- K₂O (dipotassium oxide) (space group I4₁/amd): r²SCAN mean atomic volume 29 Å³ per atom; vs experimental value: K2O (Fm-3m): volume = 22.22 Å³/atom (diffraction)
- double perovskite La₂NiRuO₆: r²SCAN mean atomic volume 12 Å³ per atom; vs experimental value: volume = 12.25 Å³/atom (diffraction)
- Cs₂NaBi (space group P6₃/mmc): HSEsol mean atomic volume 46 Å³ per atom
- ZnSc2Se4 (space group Fd-3m): HSE06+D3 mean atomic volume 23 Å³ per atom
- Ge₂SbTe₂ (space group R3̄m): r2SCAN+D4 mean atomic volume 27 Å³ per atom
- Sr₂RhH₅ (space group I4mm): r2SCAN+rVV10 mean atomic volume 14 Å³ per atom
- Sr₂Ir₃Zn (space group P6₃/mmc): r²SCAN mean atomic volume 19 Å³ per atom
- Ag₃VO₄ (silver orthovanadate) (space group P1̄), without spin polarization: r²SCAN mean atomic volume 14 Å³ per atom; vs experimental value: Ag3VO4 (C2/c): volume = 14.58 Å³/atom (100 K, diffraction)